Computed values

1. orthorhombic MoAg (#65): MACE-MPA-0 (machine-learned potential) mean atomic volume 16.6 Å3/atom
2. CuBaF3 (Pm-3m): PBEsol (remark: doubtful) density of states within about 0.2 eV of the Fermi energy 0.129 states/eV per atom
3. monoclinic ordered Ge1.5Si1.5N4 (#5): PBE calculated minimum direct band gap 3.338 eV
4. L10 MgIn: AM05 (remark: without LO-TO splitting) highest phonon wavenumber at q = 0 (without LO–TO splitting) 214 1/cm
5. tetragonal ordered Cd0.5Zn0.5O (#115): PBE mass per unit volume 5.981 g/cm3, mean nearest-neighbour distance 2.069 Å, unit-cell parameter a 3.424 Å, cell parameter along the c axis 4.968 Å, O-site bond length averaged over the 4 nearest neighbours 2.120 Å
6. GaS (P63mc): LDA calculated energy gap 1.23 eV; vs expt.: GaS (beta polytype, hexagonal, P63/mmc): band gap 2.53 eV (300 K, photomodulated reflectance)
7. tetragonal LaLuAl2O6 (#123): SevenNet-0 (machine-learned potential) (remark: without LO-TO splitting) highest phonon wavenumber at q = 0 (without LO–TO splitting) 853 1/cm
8. R8 silicon: PET-MAD-S 1.6 (machine-learned potential) mean atomic volume 18.2 Å3/atom; vs expt.: Si (Fd-3m): volume 20.02 Å³/atom (diffraction)
9. NiAs-type SnCu, uniaxial [0001] strain of +2.25%: PBE unit-cell parameter a 4.180 Å, cell parameter along the c axis 5.183 Å, mass per unit volume 7.718 g/cm3, mean nearest-neighbour distance 2.665 Å, minimum first-shell coordination distance d_min of Sn 2.739 Å, distance from tin to the furthest atom in its first coordination sphere 2.739 Å; vs expt.: unstrained SnCu (NiAs type, P63/mmc): a = 4.198, c = 5.096 Å
10. rhombohedral Na2TaNbO6 (#146), ε_biax = +3% in the (0001) plane: PBE unit-cell parameter a 5.710 Å, cell parameter along the c axis 13.61 Å, mass per unit volume 5.392 g/cm3, mean nearest-neighbour distance 2.058 Å, minimum first-shell coordination distance d_min of Ta 1.920 Å, distance from tantalum to the furthest atom in its first coordination sphere 2.121 Å
11. trigonal FeCoNi (#156): MACE-MPA-0 (machine-learned potential) bulk elastic modulus 163 GPa; vs expt.: FeCoNi (alloy, Fm-3m): bulk modulus 177 GPa (from single-crystal sound velocities)
12. monoclinic HfZrN (#6), ε_biax = -0.75% in the (001) plane: optB88-vdW density of states within about 0.4 eV of the Fermi energy 0.494 states/eV per atom
13. β-cobalt, spin-unpolarized: PBE density of states within about 0.4 eV of the Fermi energy 2.137 states/eV per atom
14. cubic barium titanate (#221), using the SrTiO3 cell parameters: PBEsol frequency of the lowest Γ-point optical mode (negative values denote imaginary frequencies) 98.74 1/cm, average high-frequency dielectric constant 6.689, long-wavelength refractive index n∞ averaged over polarisation directions 2.586, signed birefringence (nε − nω) 0.000; vs expt.: unstrained BaTiO3 (P4mm): electronic permittivity 5.8 (from n squared); unstrained BaTiO3 (cubic perovskite, Pm-3m): refractive index 2.4 (single crystal, paraelectric phase); unstrained BaTiO3 (tetragonal, P4mm): size of the birefringence 0.055 (single crystal, at 589 nm, 298 K)
15. rhombohedral CdZnSi2O6 (#146): WC calculated energy gap 2.98 eV
16. InGaAsBi (Pmm2): PET-OMAD-S (machine-learned potential) ΔEf -0.05 eV per atom
17. orthorhombic KLaZr2O6 (#38): SevenNet-0+D3(BJ) (machine-learned potential) ΔEf -3.25 eV per atom
18. rutile GeO2 (P42/mnm), -0.5% biaxial strain in the (001) plane: PBE+D3(BJ)-ATM orientationally averaged effective hole mass (harmonic average) 1.319 mₑ, strain energy 0.463 meV atom⁻¹, mean biaxial stress (tension positive) -1.727 GPa
19. Ge3P4 (P63/m): PBE+D3(BJ) (remark: doubtful: it includes the strain energy of another functional's geometry) ΔEf 0.28 eV per atom
20. tetragonal Ga2InPAs2 (#119): PBEsol average electron effective mass 0.03 mₑ
21. monoclinic ordered Ta0.5Nb0.5Si2 (#3): MACE-MPA-0 (machine-learned potential) (remark: without LO-TO splitting) highest phonon wavenumber at q = 0 (without LO–TO splitting) 396 1/cm
22. monoclinic Pb3ZrTi2O9 (#6): PBE ΔEf -2.37 eV per atom
23. Ir5Co3Al8 (Amm2), +1% biaxial strain in the (100) plane: SevenNet-0 (machine-learned potential) mean atomic volume 13.0 Å3/atom
24. cristobalite-type BAsO4 (I-4): HSE06@PBE calculated energy gap 6.34 eV
25. cubic LuPd3 (#221): MACE-MPA-0 (machine-learned potential) mean atomic volume 17.4 Å3/atom; vs expt.: volume 16.43 Å³/atom (diffraction)
26. rhombohedral lithium aluminum hexahydride (#148): AM05 orientationally averaged effective hole mass (harmonic average) 1.005 mₑ
27. trigonal RuNi2Si6 (#164): r2SCAN mean atomic volume 13.6 Å3/atom
28. trigonal YGaN2 (#156), ε_biax = -1.2% in the (0001) plane: PBEsol frequency of the lowest Γ-point optical mode (negative values denote imaginary frequencies) 114.3 1/cm, average high-frequency dielectric constant 7.247
29. rhombohedral Li2NbBiO6 (#148), ε_biax = -1% in the (11-20) plane: PBEsol calculated energy gap 1.56 eV
30. tetragonal Ga2S2Te (#139): rSCAN density of states within about 0.2 eV of the Fermi energy 0.675 states/eV per atom
31. trigonal Y3Sc2InAs6 (#156): LDA density of states within about 0.4 eV of the Fermi energy 0.215 states/eV per atom
32. tetragonal HgGeSeTe (#123): LDA bulk elastic modulus 68 GPa